Computed values

[LAK] CuIn5Y (P4/mmm): density of states within about 0.2 eV of the Fermi level = 0.350 states/eV per atom
[HLE16] AsO8SbScY (I-4m2): mean electronic relative permittivity = 3.669, long-wavelength refractive index (mean over directions) = 1.916, birefringence (extraordinary less ordinary index) = 0.133
[PET-OMAD-S (machine-learned potential)] vanadium diboride (R-3m) (remark: without LO-TO splitting): highest zone-center phonon frequency = 1025 cm⁻¹
[HSE06+D3] Cl3F (Cmc21), external pressure of 2 GPa: theoretical smallest direct gap = 4.438 eV
[SG4] Y2Cl3I3 (P-6): mean electron effective mass = 0.92 electron masses
[SevenNet-l3i5 (machine-learned potential)] HgMgTe4Zn2 (P-4m2): lowest optical phonon at the zone centre (negative if imaginary) = 27.85 cm⁻¹
[r2SCAN] AlBiIn2P2 (P-3m1): formation energy = -0.1 eV per atom
[PBEsol+D3(BJ)-ATM+SOC] barium disilicide (P4332), ε_biax = +2.4% in the (001) plane (remark: without LO-TO splitting): highest zone-center phonon frequency = 384 cm⁻¹ [experiment: BaSi2 (orthorhombic, Pnma): highest zone-centre phonon 486 cm⁻¹ (film, Raman microscopy)]
[HISS] Mo4V (R-3m): density of states within about 0.2 eV of the Fermi level = 0.386 states/eV per atom
[PBEsol] Cu3Ir (Pm-3m): formation energy = 0.1 eV per atom
[HSEsol] AlNb2Ru3 (P4/mmm): theoretical band gap = 0.0 eV
[PBEsol0] CrLa2MoO8 (C2), +1% uniaxial deformation along [001]: net magnetic moment = 0.2 μB per atom